- tetragonal In<sub>2</sub>CdSe<sub>4</sub> (P-42m), -0.5% (001) biaxial strain: LDA calculated lowest direct bandgap 0.759 eV [observed: unstrained In2CdSe4 (α, P-42m): smallest direct gap 1.64 eV (optical absorption)]
- trigonal GeSi<sub>2</sub> (P-3m1), -1.2% (0001) biaxial strain: PET-MAD-S 1.6 (machine-learned potential) energy difference ΔE with respect to the unstrained lattice 3.610 meV/atom, average in-plane stress (tensile positive) -2.344 GPa
- Al1 Bi2 Fe1 O6 (R3, rhombohedral), +1% isotropic strain within the (0001) plane: MACE-MPA-0 (machine-learned potential) (remark: not the ground state) energy difference ΔE with respect to the unstrained lattice 2.266 meV/atom, average in-plane stress (tensile positive) 2.953 GPa
- ZrO2 (P42/nmc): rigid-ion Morse (force field) (remark: doubtful: this method may have relaxed the cell to another structure than the given one) elastic stiffness constant C<sub>44</sub> 111.1 GPa, ν<sub>VRH</sub> 0.273, longitudinal wave speed c<sub>L</sub> in a polycrystal 9.152 km s⁻¹, polycrystalline transverse sound velocity 5.111 km s⁻¹, Debye temperature from elastic wave velocities 761.6 K [observed: Poisson's ratio 0.32 (tetragonal, ceramic); ZrO2 (phase not stated): longitudinal speed of sound 7020 m/s (ceramic, sample density 5.70 g/cm3), transverse speed of sound 3660 m/s (ceramic, sample density 5.70 g/cm3)]
- In2SeS, sheet, +4% uniaxial strain in its plane, at right angles to a shortest lattice vector, other dimensions held: LDA (remark: doubtful) m<sub>h</sub>* (harmonic average over directions) 2.754 m0
- RbZn4As3 (P4/mmm): PBEsol volume per atom 21.8 Å³ per atom [observed: volume 22.52 Å³/atom (200 K, diffraction)]
- orthorhombic Ti<sub>2</sub>HfBaO<sub>7</sub> (Imma): r2SCAN density 6.415 g/cm³, mean NN distance 2.017 Å, lattice parameter a 6.894 Å, b lattice parameter 7.394 Å, unit-cell parameter c 10.63 Å, average of the 2 shortest interatomic distances from the Hf site 2.004 Å
- Fe3Co3Ni2 (Pmmm): PET-OMat-S (machine-learned potential) Hill-averaged shear modulus G<sub>H</sub> 65.37 GPa, aggregate Young's modulus Y (VRH) 173.1 GPa, ν<sub>VRH</sub> 0.324, longitudinal wave speed c<sub>L</sub> in a polycrystal 5.408 km s⁻¹, polycrystalline transverse sound velocity 2.761 km s⁻¹, Debye temperature from elastic wave velocities 411.9 K